DFT results

ramsdellite TiO2 (Pnma), at 5 GPa
functional: GFN1-xTB (tight binding)
lowest optical phonon frequency at Γ (imaginary shown as negative): 86.33 cm-1

SiO2 (Pna21)
functional: PET-MAD-S 1.6 (machine-learned potential)
cell volume per atom: 14.6 Å³/atom
experiment: SiO2 (P3221): volume 12.57 Å³/atom (diffraction)

Ti2Ru3Sn (P-3m1)
functional: PET-OMat-S (machine-learned potential)
C44: 111.4 GPa
Poisson's ratio νH in the Hill approximation: 0.275
polycrystalline longitudinal elastic wave velocity vl: 5.987 km s⁻¹
transverse sound velocity vt of the polycrystalline aggregate: 3.336 km s⁻¹
θD^el: 445.5 K

RbCdBiI6 (P312)
functional: HSE
theoretical bandgap: 3.60 eV

Zr3N2 (R-3m)
functional: HSEsol
cell volume per atom: 14.1 Å³/atom

CsLaTi2O6 (C2/m)
functional: GGA-PBEsol
compression modulus: 98 GPa

MgZn2F6 (P-31m)
functional: GGA-PBEsol
C13: 76.47 GPa
C33: 116.1 GPa
C44: 53.77 GPa
Poisson's ratio νH in the Hill approximation: 0.317
polycrystalline longitudinal elastic wave velocity vl: 5.891 km s⁻¹
transverse sound velocity vt of the polycrystalline aggregate: 3.048 km s⁻¹

CuMg2GaS4 (I-4)
functional: GGA-PBEsol
C33: 88.18 GPa
C44: 36.22 GPa
Poisson's ratio νH in the Hill approximation: 0.344
polycrystalline longitudinal elastic wave velocity vl: 5.718 km s⁻¹
transverse sound velocity vt of the polycrystalline aggregate: 2.790 km s⁻¹
θD^el: 341.9 K